Calculated properties

With DFT-PBEsol, we obtain for Ta2RuAg (space group I4/mmm) a single-crystal elastic constant C44 of 115.0 GPa, an intraband plasma frequency ωp (isotropic average) of 5.786 eV, an ωp (basal plane) of 5.886 eV, a Drude plasma energy ħω_p along the c axis of 5.580 eV, a ρ0λ averaged over transport directions of 8.358 10⁻¹⁶ Ω m² and an in-plane ρ0 × λ (⊥ c) of 8.348 10⁻¹⁶ Ω m².

Calculations on NbAs (space group I41md) (external pressure of 2.5 GPa) with PET-OMAD-S (machine-learned potential) yield a single-crystal elastic constant C44 of 78.69 GPa, a ν_VRH of 0.297, a polycrystalline P-wave velocity of 5.732 km/s, a speed of sound (shear waves, polycrystal) of 3.081 km/s and a Debye temperature from elastic constants of 398.8 K. Experiment gives NbAs (Weyl semimetal phase, I41md) at ambient pressure a Debye temperature of 450 K (single crystal, calorimetric, thermal relaxation calorimetry).

With PET-OMAD-S (machine-learned potential), we obtain for anti-CdCl2-type Cs2O (space group R-3m) (external pressure of 4.5 GPa) a single-crystal elastic constant C44 of 2.31 GPa, a ν_VRH of 0.396, a polycrystalline P-wave velocity of 2.637 km/s, a speed of sound (shear waves, polycrystal) of 1.095 km/s and a Debye temperature from elastic constants of 124.1 K.

With SevenNet-0 (machine-learned potential), we obtain for TiAgAl2 (space group I-4m2) a single-crystal elastic constant C44 of 24.03 GPa, a ν_VRH of 0.414, a polycrystalline P-wave velocity of 4.619 km/s, a speed of sound (shear waves, polycrystal) of 1.767 km/s and a Debye temperature from elastic constants of 234.5 K.

With DFT-PBEsol, we obtain for HgZnSe2 (space group P3m1) a single-crystal elastic constant C44 of 16.81 GPa, a ν_VRH of 0.348, a polycrystalline P-wave velocity of 3.418 km/s, a speed of sound (shear waves, polycrystal) of 1.648 km/s and a Debye temperature from elastic constants of 187.2 K.

With PET-OMAD-S (machine-learned potential), we obtain for CsYTe2 (space group R-3m) a single-crystal elastic constant C44 of 20.34 GPa, a ν_VRH of 0.253, a polycrystalline P-wave velocity of 3.101 km/s, a speed of sound (shear waves, polycrystal) of 1.783 km/s and a Debye temperature from elastic constants of 175.8 K.

Calculations on CuAl (space group P63/mmc) (cell parameters taken from AgAl) with DFT-r2SCAN yield a single-crystal elastic constant C44 of 18.93 GPa, an intraband plasma frequency ωp (isotropic average) of 7.009 eV, an ωp (basal plane) of 7.220 eV, a Drude plasma energy ħω_p along the c axis of 6.567 eV, a ρ0λ averaged over transport directions of 10.37 10⁻¹⁶ Ω m² and an in-plane ρ0 × λ (⊥ c) of 9.728 10⁻¹⁶ Ω m².

Calculations on hcp Y with PET-OMAD-S (machine-learned potential) yield a single-crystal elastic constant C44 of 21.27 GPa, a ν_VRH of 0.252, a polycrystalline P-wave velocity of 3.708 km/s, a speed of sound (shear waves, polycrystal) of 2.136 km/s and a Debye temperature from elastic constants of 224.0 K. In experiments on it, the C44 is 24.31 GPa (hcp, single crystal, 300 K, adiabatic), the Poisson's ratio is 0.27 (α), the longitudinal speed of sound is 4.1 km/s (293 K), the transverse speed of sound is 2420 m/s, or 2.42 km/s (α) and the Debye temperature is 258 K (α, from elastic constants, value at 0 K).

With SevenNet-l3i5 (machine-learned potential), we obtain for Mo2CSi (space group P-6m2) a single-crystal elastic constant C44 of 78.24 GPa, a ν_VRH of 0.314, a polycrystalline P-wave velocity of 6.339 km/s, a speed of sound (shear waves, polycrystal) of 3.301 km/s and a Debye temperature from elastic constants of 471.0 K.

Calculations on GaAl2AsSb2 (space group I-4m2) with PET-OMAD-S+D3(BJ) (machine-learned potential) yield a single-crystal elastic constant C44 of 40.14 GPa, a ν_VRH of 0.283, a calculated Vickers hardness (empirical relation) of 4.556 GPa, a polycrystalline P-wave velocity of 4.594 km/s, a speed of sound (shear waves, polycrystal) of 2.526 km/s and a Debye temperature from elastic constants of 283.4 K.

Calculations on AgAl (space group P63/mmc) with PET-OMAD-S (machine-learned potential) yield a single-crystal elastic constant C44 of 33.79 GPa, a ν_VRH of 0.369, a polycrystalline P-wave velocity of 4.724 km/s, a speed of sound (shear waves, polycrystal) of 2.154 km/s and a Debye temperature from elastic constants of 286.2 K.

With PET-OMAD-S (machine-learned potential), we obtain for TiRuNiSi2 (space group I-4m2) a single-crystal elastic constant C44 of 60.53 GPa, a ν_VRH of 0.348, a polycrystalline P-wave velocity of 6.413 km/s, a speed of sound (shear waves, polycrystal) of 3.096 km/s and a Debye temperature from elastic constants of 432.9 K.

With DFT (LDA), we obtain for HfNiSi (space group F-43m) a single-crystal elastic constant C44 of 97.84 GPa, a ν_VRH of 0.266, a polycrystalline P-wave velocity of 5.678 km/s, a speed of sound (shear waves, polycrystal) of 3.208 km/s and a Debye temperature from elastic constants of 428.1 K.

With PET-OMAD-S (machine-learned potential), we obtain for D022 TaAl3 (space group I4/mmm) a single-crystal elastic constant C44 of 87.24 GPa, a ν_VRH of 0.224, a polycrystalline P-wave velocity of 5.777 km/s, a speed of sound (shear waves, polycrystal) of 3.444 km/s and a Debye temperature from elastic constants of 454.4 K.

Calculations on rhombohedral Al4C3 (space group R-3m) (external pressure of 15 GPa) with PET-OMAD-S (machine-learned potential) yield a single-crystal elastic constant C44 of 110.8 GPa, a ν_VRH of 0.276, a polycrystalline P-wave velocity of 10.76 km/s, a speed of sound (shear waves, polycrystal) of 5.983 km/s and a Debye temperature from elastic constants of 902.9 K.

Calculations on zhangpeishanite (BaFCl) (external pressure of 1.5 GPa) with PET-OMAD-S (machine-learned potential) yield a single-crystal elastic constant C44 of 19.79 GPa, a ν_VRH of 0.328, a polycrystalline P-wave velocity of 4.066 km/s, a speed of sound (shear waves, polycrystal) of 2.055 km/s and a Debye temperature from elastic constants of 244.9 K. Measurements on BaFCl (P4/nmm) at ambient pressure find a C44 of 20.4 GPa (sound velocities).

With DFT-PBEsol, we obtain for B2NP (space group P3m1) a single-crystal elastic constant C44 of 167.4 GPa, a ν_VRH of 0.166, a calculated Vickers hardness (empirical relation) of 28.88 GPa, a polycrystalline P-wave velocity of 12.25 km/s, a speed of sound (shear waves, polycrystal) of 7.754 km/s and a Debye temperature from elastic constants of 1235 K.

With EAM (force field), we obtain for MoTaW2 (space group P4mm) a single-crystal elastic constant C44 of 126.8 GPa, a ν_VRH of 0.300, a polycrystalline P-wave velocity of 5.061 km/s, a speed of sound (shear waves, polycrystal) of 2.707 km/s and a Debye temperature from elastic constants of 355.2 K.

Calculations on Na (space group Im-3m) (at 4 GPa) with DFT (LDA) yield a single-crystal elastic constant C44 of 11.03 GPa and a ν_VRH of 0.397. Measurements on Na (bcc, Im-3m) at ambient pressure find a C44 of 4.26 GPa (single crystal) and a Poisson's ratio of 0.315 (90 K).

Calculations on AgCuGe2 (space group P-3m1) with PET-OMat-S (machine-learned potential) yield a single-crystal elastic constant C44 of 17.91 GPa, a ν_VRH of 0.370, a polycrystalline P-wave velocity of 3.544 km/s, a speed of sound (shear waves, polycrystal) of 1.607 km/s and a Debye temperature from elastic constants of 205.2 K.

Calculations on LiYTe2 (space group R-3m) with PET-OMAD-S (machine-learned potential) yield a single-crystal elastic constant C44 of 19.06 GPa, a ν_VRH of 0.202, a polycrystalline P-wave velocity of 3.346 km/s, a speed of sound (shear waves, polycrystal) of 2.045 km/s and a Debye temperature from elastic constants of 222.7 K.

Calculations on zincblende BP (external pressure of 10 GPa) with DFT-PBE yield a single-crystal elastic constant C44 of 203.6 GPa, a ν_VRH of 0.159, a polycrystalline P-wave velocity of 11.76 km/s, a speed of sound (shear waves, polycrystal) of 7.486 km/s and a Debye temperature from elastic constants of 1098 K. When BP (F-43m) at ambient pressure is measured, the Poisson's ratio is 0.19 and the Debye temperature is 985 K. When BP (zincblende, F-43m) at ambient pressure is measured, the C44 is 160 GPa (298 K, Brillouin scattering).

With DFT-PBEsol, we obtain for rhombohedral GeTe (under biaxial strain of -2% in the (0001) plane) a single-crystal elastic constant C44 of 47.60 GPa, a total energy per atom referenced to zero strain of 6.987 meV atom⁻¹, a half-trace of the in-plane stress tensor (compression negative) of -2.167 GPa, a ν_VRH of 0.199, a polycrystalline P-wave velocity of 3.754 km/s and a speed of sound (shear waves, polycrystal) of 2.302 km/s. As measured, unstrained GeTe (R3m) has a Poisson's ratio of 0.27 (resonant ultrasound spectroscopy at room temperature), a longitudinal speed of sound of 2.98 km/s (polycrystal, 300 K, resonant ultrasound) and a transverse speed of sound of 1.8 km/s (polycrystal, resonant ultrasound spectroscopy).

With DFT-PBEsol, we obtain for ScCu2Ga (space group Fm-3m) (cell parameters taken from ScNi2Ga) a single-crystal elastic constant C44 of 93.76 GPa, a ν_VRH of 0.337, a polycrystalline P-wave velocity of 5.662 km/s, a speed of sound (shear waves, polycrystal) of 2.809 km/s and a Debye temperature from elastic constants of 396.6 K.